We ran DFT-HSE06 on K3Nb2AsSe11 (Cc) and found that its calculated energy gap is 2.02 eV.
Experimentally, Cs2AgBiBr6 (Fm-3m) has an optical gap of 1.87 eV (an indirect gap, at room temperature, from the optical absorption onset). When Cs2AgBiBr6 (Fm-3m) (on the r2SCAN+rVV10 structure) is calculated with r2SCANh, the calculated energy gap is 2.14 eV.
In experiments on Tl2Hg3Se4 (C2/c), the optical gap is 1.57 eV (at an unstated temperature). We ran G₀W₀@r2SCAN on Tl2Hg3Se4 (C2/c) (on the r2SCAN+rVV10 structure) and found that its calculated energy gap is 1.92 eV.
Experiment gives PbBr2 (Pnma) a band gap of 4.1 eV (8 K, two-photon excitation spectroscopy). When cotunnite-type PbBr₂ (Pnma, No. 62) is calculated with OFR2, the calculated energy gap is 3.25 eV.
Experiment gives ZrSe2 (P-3m1) a band gap of 1.12 eV (single crystal, optical absorption). When CdI2-type ZrSe₂ is calculated with revPBE+D3, the calculated energy gap is 0.00 eV.
In the lab, AlH3 (R-3c) shows an optical gap of 3.72 eV (powder, UV-vis diffuse reflectance absorption edge). We ran r2SCANh on AlH₃ (R3̄c, No. 167) and found that its calculated energy gap is 3.67 eV.
When NaLuS₂ (R3̄m, No. 166) is calculated with DFT-r2SCAN, the calculated energy gap is 2.68 eV.
When IrS2 (Pnma) is measured, the optical gap is 0.9 eV (orthorhombic, polycrystal, p-type). We ran revPBE on IrS₂ (Pnma, No. 62) and found that its calculated energy gap is 0.48 eV.
When Cs2Hg6S7 (P42nm) is measured, the band gap is 1.63 eV (single crystal, direct, undoped). We ran G₀W₀@r2SCAN on Cs₂Hg₆S₇ (P4₂nm, No. 102) (on the r2SCAN+rVV10 structure) and found that its calculated energy gap is 1.73 eV.
We ran r2SCANh on CuSO₄·5H₂O (P1̄, No. 2) and found that its calculated energy gap is 3.34 eV.
Experiment gives MgWO4 (P2/c) a band gap of 4.95 eV (77 K, excitation threshold of thermally stimulated luminescence). We ran r2SCANh on wolframite-type MgWO₄ (P2/c, No. 13) (on the r2SCAN structure) and found that its calculated energy gap is 4.64 eV.
In the lab, GdScS3 (Pnma) shows a band gap of 2.1 eV (optical band gap). We ran DFT-r2SCAN on GdScS₃ (Pnma, No. 62) and found that its calculated energy gap is 2.04 eV.
As measured, CsYHgSe3 (Cmcm) has a band gap of 2.54 eV (single crystal, (001) face, single-crystal optical absorption). We ran DD-RSH-CAM with spin-orbit coupling on CsYHgSe₃ (Cmcm, No. 63) (on the r2SCAN+rVV10 structure) and found that its calculated energy gap is 2.85 eV.
Measurements on KBiSe2 (R-3m) find a band gap of 1.09 eV (powder, diffuse reflectance). We ran PBE0 on beta-KBiSe₂ and found that its calculated energy gap is 2.32 eV.
When orthorhombic Al₂W₃O₁₂ is calculated with r2SCAN0, the calculated energy gap is 7.39 eV.
In experiments on CsCl (Pm-3m), the band gap is 8.2 eV. We ran revTPSS on alpha-CsCl (Pm-3m) and found that its calculated energy gap is 5.51 eV.